Computed values

Within WC, the iron selenide Fe3Se4 (space group C2/m) is found to have a density of states within about 0.2 eV of the Fermi level of 0.860 states/eV per atom, a spin polarisation near the Fermi level of -18.79 % and a largest spin moment on one atom of 1.115 μB. Measurements on Fe3Se4 (C2/m) find an ordered moment of 2.27 μB (monoclinic Cr3S4 type, powder, for Fe, 4.2 K, neutron diffraction). the tantalum sulfide TaS2 (space group R-3m) was studied in r2SCAN, where its density of states within about 0.2 eV of the Fermi level equals 0.508 states/eV per atom and its mean Fermi velocity equals 5.276 10⁵ m/s. A sheet of Pt3S2Te2Se2 (+1% biaxial strain in its plane) was studied in optB86b-vdW, where its electron affinity equals 4.49 eV. Ag12Al5Zn (space group P-62m) was studied in GAM, where its computed band gap equals 0.00 eV. the cobalt aluminum silicide Co2AlSi2 (space group P-3m1) (biaxial ε∥ = -2%, (0001) plane) was studied in MACE-MPA-0 (machine-learned potential), where its energy relative to the unstrained cell equals 10.75 meV/atom and its mean in-plane stress, positive in tension equals -7.033 GPa. Within r2SCAN, the strontium oxide SrO2 (space group Pnma) (biaxial ε∥ = +1.5%, (010) plane) is found to have a volume of 17.9 Å³/atom. In experiments on unstrained SrO2 (I4/mmm), the volume is 13.76 Å³/atom (diffraction). Within PBEsol, the niobium oxide NbO (space group P-6m2) is found to have a volume of 10.9 Å³/atom. As measured, NbO (Pm-3m) has a volume of 12.44 Å³/atom (diffraction). willemite-II Si3N4 (space group I-43d) (+0.5% biaxial strain in the (001) plane) was studied in GFN1-xTB (tight binding), where its energy relative to the unstrained cell equals 0.488 meV/atom and its mean in-plane stress, positive in tension equals 1.498 GPa.